compound; symmetry; case; experiment; theory; remark; result
tetragonal MgCdZn2O4; No. 121; -; -; SevenNet-l3i5 (machine-learned potential); without LO-TO splitting; highest zone-center phonon frequency 523 cm-1
tetragonal In3PTe2; No. 139; -; -; WC; -; density of states within about 0.2 eV of the Fermi level 0.271 states/eV per atom
tetragonal CuInGeS4; No. 82; -; -; DFT (PBEsol); without LO-TO splitting; highest zone-center phonon frequency 375 cm-1
orthorhombic TaNb4Mo; No. 65; under uniaxial strain of +2% in the [100] direction; -; rVV10; -; volume 18.4 Å³/atom
Cd4SeTe3; Pmm2; -; -; DFT (r2SCAN); -; "density 5.639 g/cm³; mean distance to the nearest neighbour 2.752 Å; lattice constant a 4.567 Å; lattice constant b 9.139 Å; lattice constant c 6.431 Å; mean distance from the Cd site to its 4 nearest neighbours 2.795 Å"
cubic MgRh2Ga; No. 225; -; -; DFT (r2SCAN); -; "density of states within about 0.2 eV of the Fermi level 0.275 states/eV per atom; mean Fermi velocity 8.238 10⁵ m/s; Drude plasma energy (mean over directions) 6.027 eV; resistivity times mean free path, ρλ (mean over directions) 11.61 10⁻¹⁶ Ω m²"
TaAlSi; Fdd2; -; -; HSE12s+SOC; -; volume 15.3 Å³/atom
orthorhombic Pd6In3Mg2Ga; No. 65; -; -; DFT (PBEsol); without LO-TO splitting; highest zone-center phonon frequency 285 cm-1
tetragonal YCuRh2C; No. 123; -; -; hybrid DFT (HSE06); doubtful: it includes the strain energy of another functional's geometry; formation energy -0.37 eV/atom
tetragonal K2SrTa2O7; No. 139; 9 GPa; K2SrTa2O7 (I4/mmm) at ambient pressure: volume 14.42 Å³/atom (diffraction); r²SCAN+SOC; -; volume 13.4 Å³/atom
orthorhombic BaPdZn2Al; No. 44; 2 GPa; -; HSE12s; -; volume 21.8 Å³/atom
orthorhombic Ta2SiC; No. 71; -; -; DFT (LDA); -; "density of states within about 0.2 eV of the Fermi level 0.292 states/eV per atom; mean Fermi velocity 5.146 10⁵ m/s"
HgZrF6; R-3; -; -; PET-MAD-S 1.6 (machine-learned potential); doubtful: it relaxed to a cell whose proportions differ from the given one's by over 8%; "shear modulus (Hill average) 9.13 GPa; Young's modulus (Hill average) 20.90 GPa; elastic constant C11 21.24 GPa; elastic constant C12 -5.54 GPa; elastic constant C13 10.08 GPa; elastic constant C33 36.15 GPa"
monoclinic Sr5MgS6; No. 12; -; -; DFT (r2SCAN); -; static dielectric constant 17.1
tetragonal GaAl2N2Sb; No. 119; -; -; DFT (PBEsol); -; volume 15.8 Å³/atom
wurtzite ZnO; -; under biaxial strain of +2.4% in the (10-10) plane; -; MACE-MPA-0 (machine-learned potential); -; lowest optical phonon at the zone centre (negative if imaginary) 92.69 cm⁻¹